We ran GGA-PBEsol on LuGe2TaO6 (space group P4/mmm) and found that its volume is 13.6 Å³ per atom.
We ran PBE+D3(BJ) on zinc(II) oxide (space group F-43m) (-0.8% uniaxial strain along [111]) and found that its energy relative to the unstrained cell is 0.412 meV/atom and its uniaxial stress, positive in tension is -1.260 GPa.
When ordered NiGe0.5Si0.5 (space group Pmc2_1) (-1% uniaxial strain along [010]) is calculated with LDA (VWN), the density of states within about 0.2 eV of the Fermi level is 0.266 states/eV per atom.
We ran PET-OMat-S (machine-learned potential) on Ca2SbVO6 (space group I4/m) (remark: without LO-TO splitting) and found that its highest zone-center phonon is 721 cm⁻¹.
We ran LDA on epsilon-niobium mononitride (space group P6_3/mmc) (started as P63/mmc (form 1)) and found that its density of states within about 0.2 eV of the Fermi level is 0.589 states/eV per atom.
When yttrium orthochromite (space group R-3c) (-1% biaxial strain in the (0001) plane) is calculated with GGA-PBE, the magnetic moment is 0.00 μB per atom.
We ran LDA on NbSTe (space group P-6m2) and found that its density of states within about 0.2 eV of the Fermi level is 1.155 states/eV per atom.
When PbSiGe2 (space group P-4m2) is calculated with GGA-PBE, the density of states within about 0.2 eV of the Fermi level is 0.100 states/eV per atom, the shear modulus (Hill average) is 29.83 GPa, the Young's modulus (Hill average) is 74.52 GPa, the elastic constant C11 is 92.85 GPa, the elastic constant C12 is 23.37 GPa and the elastic constant C13 is 33.63 GPa.
When InN (P63mc) is measured, the volume is 15.39 Å³/atom (diffraction). When rocksalt indium(III) nitride is calculated with r²SCAN, the volume is 12.7 Å³ per atom.
We ran GGA-PBE on RuPdGe2 (space group Pmn2_1) (-0.75% biaxial strain in the (100) plane) and found that its energy relative to the unstrained cell is 1.566 meV/atom and its mean in-plane stress, positive in tension is -2.114 GPa.
We ran GGA-PBE on TiMoN2 (space group P63/mmc) and found that its density of states within about 0.2 eV of the Fermi level is 0.608 states/eV per atom, its shear modulus (Hill average) is 206.6 GPa, its Young's modulus (Hill average) is 505.9 GPa, its elastic constant C11 is 530.9 GPa, its elastic constant C12 is 177.1 GPa and its elastic constant C13 is 153.5 GPa.
When RuGe (space group Pm-3m) (on the lattice of RuSi) is calculated with GGA-PBEsol, the longitudinal speed of sound in a polycrystal is 6.781 km/s, the transverse speed of sound in a polycrystal is 3.363 km/s and the elastic Debye temperature is 486.7 K.
When ZnSc2O4 spinel is calculated with B3LYP, the calculated smallest direct gap is 5.209 eV.
When AgAlTi2O6 (space group P4/mmm) is calculated with GGA-PBEsol (remark: doubtful: it includes the strain energy of another functional's geometry), the formation energy is -2.15 eV per atom.
We ran GLLB-SC on PbSnCSe (space group R3m) (at 2 GPa) and found that its electron effective mass is 0.42 electron masses.
We ran GGA-PBEsol on ordered Ta0.5Nb0.5Bi (space group Imm2) and found that its density is 12.85 g/cm³, its mean distance to the nearest neighbour is 2.850 Å, its lattice constant a is 3.774 Å, its lattice constant b is 3.833 Å, its lattice constant c is 12.36 Å and its mean distance from the Bi site to its 6 nearest neighbours is 2.856 Å.